Compound; Symmetry; System; measured; Method; Remark; Result
GeMnSn(100) slab; No. 129; 8.6 Å thick film; -; SevenNet-0 (machine-learned potential); not the ground state; surface energy per unit area 0.52 J/m^2
GeHfTe4(110) slab; No. 36; 11.5 Å thick film; -; LDA; -; E_vac − E_VBM 4.97 eV
ordered Sn0.5Ge0.5Se0.5Te0.25S0.25; No. 6; -; -; LDA; -; harmonic average of the effective mass of holes over crystal directions 0.226 mₑ
HfZr2Si3N8; Pm; -; -; PBEsol; -; formation enthalpy -1.12 eV/atom
tungstenite (tungsten disulfide); No. 194; two-dimensional (2D) nanosheet, 4L; WS2 (R3m): electron affinity = 3.62 eV (film, 1 layer, inverse photoemission with UPS); rev-vdW-DF2; -; electron affinity (EA) 4.26 eV
Hf2MoO8Zr; No. 38; -; -; PBE; -; "a 3.570 Å; b lattice parameter 7.165 Å; lattice parameter c 10.28 Å"
AsTl(110) slab; No. 216; 13.5 Å thick film; -; r2SCAN; doubtful: the gap is so narrow that the bands may be crossed or inverted; calculated bandgap energy 0.08 eV
B2 IrAl; Pm-3m; (110) surface, 8.5 Å film; -; r2SCAN; -; E_vac − EF 5.16 eV
AlN; -; sheet; -; r2SCAN+D4; -; electron affinity (EA) 2.13 eV
NiAuIn2; C2/m; -; -; PET-OMat-S (machine-learned potential); -; "arithmetic mean of the Voigt and Reuss shear moduli 28.11 GPa; E_VRH 76.23 GPa; ν_VRH 0.356"
AgAl2LiPd4; No. 166; -; -; MACE-MPA-0 (machine-learned potential); -; formation enthalpy -0.66 eV/atom
wolframite-type magnesium tungstate(010) slab; -; 17.3 Å thick film; -; HSE06; -; E_vac − E_VBM 8.10 eV
Si5Sn(11-20) slab; No. 156; H-terminated 4.0 Å slab; -; r2SCAN; -; "z_max − z_min of the non-H nuclei in the slab 2.171 Å; minimum interatomic distance excluding H atoms 2.338 Å"
matlockite-type BaClF; No. 129; neutral F vacancy (VF), 24-site supercell, all Δμ = 0 relative to the elemental phases; -; PBE; -; ΔEf 6.23 eV
h-gallium telluride; -; Zn-for-Ga substitution (ZnGa), sublattice concentration 1/16; -; PBE+D3(BJ); -; "a 4.091 Å; lattice parameter c 16.39 Å; average of the 4 shortest interatomic distances from the doping site 2.578 Å; volume change per atom -0.851 %"
Au2PTe3I2; Pm; -; -; LDA; -; DOS within ~0.4 eV of EF 0.349 states/eV per atom
ordered Ge1.5Si1.5N4; No. 146; neutral Ge vacancy (VGe), supercell of 28 atoms; -; PBE; -; "calculated largest energy gap near the Fermi level 2.135 eV; calculated HOMO-LUMO energy gap ΔEHL 0.000 eV"
BCTa4; No. 124; W-for-Ta substitution (WTa), sublattice concentration 1/16; -; r2SCAN+SOC; doubtful: the cells may differ in a second way, such as a distortion that only some of them made, so their differences needn't come from the stated change; DOS within ~0.4 eV of EF 0.406 states/eV per atom
Mo3NbS8; No. 25; Sb-for-S substitution (SbS) (site 1 of 4), sublattice concentration 1/16; -; GFN1-xTB (tight binding); -; DOS within ~0.4 eV of EF 0.380 states/eV per atom
ferroelectric lithium tantalate; -; -; volume = 10.57 Å³/atom (293 K, diffraction); PBE; -; volume per atom 10.8 Å^3/atom
BiGeTe2; No. 10; -; -; PBEsol; -; volume per atom 29.5 Å^3/atom
NiAs2 (nickel diarsenide); -; slab model of the (001) surface, thickness ≈ 9 Å; -; rev-vdW-DF2; -; DOS within ~0.2 eV of EF 0.480 states/eV per atom
Au4Cu; No. 166; -; -; PBEsol; -; calculated bandgap energy 0.00 eV
CdCsSe3Y; No. 63; neutral Cd vacancy (VCd), supercell of 36 atoms; -; PBEsol; -; "mean outward relaxation of the nearest neighbours around the defect -0.278 Å; displacement d_max of the most displaced host atom 0.353 Å"